DFT results

According to DFT (PBEsol), a sheet of MoO3-II (space group P21/m) (1 layer) has a calculated Eg^dir of 2.470 eV. When MoO3 (orthorhombic alpha-MoO3, Pnma) is measured, the smallest direct gap is 3.2 eV (nanostructure, diffuse reflectance spectroscopy).
According to HSE06@PBE, a (010) slab of bismuth selenochloride (BiSeCl) (space group Pnma) (8.3 Å thin film) has a calculated Eg^dir of 2.838 eV.
At the hybrid DFT (HSE06) level, a (11-20) slab of sodium bismuth sulfide (NaBiS2) (space group R-3m) (6.1 Å thin film) shows a calculated Eg^dir of 0.964 eV. As measured, NaBiS2 (alloy, Fm-3m) has a band gap of 1.4 eV (nanostructure, optical absorption).
At the PBE+D3 level, beta-silicon nitride (space group P6_3/m) shows a calculated Eg^dir of 4.594 eV. As measured, Si3N4 (c (cubic), Fd-3m) has a band gap of 4.8 eV.
At the rVV10 level, AlSb (space group F-43m) shows a calculated Eg^dir of 1.025 eV. As measured, AlSb (F-43m) has a smallest direct gap of 2.3 eV (zincblende, 295 K, critical point E0, electroreflectance).
According to HSE06@PBE, a (10-10)-oriented 2H-aluminum phosphide surface (6.7 Å thin film) has a calculated Eg^dir of 2.931 eV. Experiment gives bulk AlP (F-43m) a smallest direct gap of 3.55 eV (300 K).
At the GLLB-SC level, the (11-20) surface of Zn3SeTe2 (space group P3m1) (4.2 Å film) shows a calculated Eg^dir of 3.963 eV.
At the HSE06@PBE level, the (010) surface of ZnSiPAs (space group Cc) (11.6 Å film) shows a calculated Eg^dir of 1.745 eV.